Crystal  Symmetry  System  Theory  Remark  Result  lab value
Cu2ZnSnSeTe3  Cm  -  DFT-HSE06  -  ΔHf -0.39 eV per atom  -
Y2Pt3CuAl2  P3m1  -  DFT-PBEsol  -  density of states within about 0.2 eV of the Fermi energy 0.524 states/eV per atom; Hill shear modulus 49.54 GPa; Young's modulus (Voigt–Reuss–Hill average) 131.5 GPa; elastic stiffness coefficient c11 208.1 GPa; elastic stiffness coefficient c12 116.2 GPa; elastic stiffness coefficient c13 83.49 GPa  -
MgHgO2  R-3m  -  r²SCAN+D3(BJ)  -  average electron effective mass 0.43 m_e  -
Nb4Ti3Mo2  P-3m1  -  HISS  -  calculated band gap Eg 0.00 eV  -
TiPt8  I4/mmm  -  HISS  -  density of states within about 0.2 eV of the Fermi energy 0.692 states/eV per atom  -
Be2CdSSe2  Cmc21  -  PBE0  without LO-TO splitting  highest optical phonon frequency at Γ 534 cm^-1  -
ScCuS2  R-3m  -  DFT-r2SCAN  -  volume per atom 21.7 Å³/atom  ScCuS2 (P3m1): volume 18.40 Å³/atom (diffraction)
Mg2GaSi  Amm2  -1.5% uniaxial deformation along [100]  SevenNet-l3i5 (machine-learned potential)  without LO-TO splitting  highest optical phonon frequency at Γ 289 cm^-1  -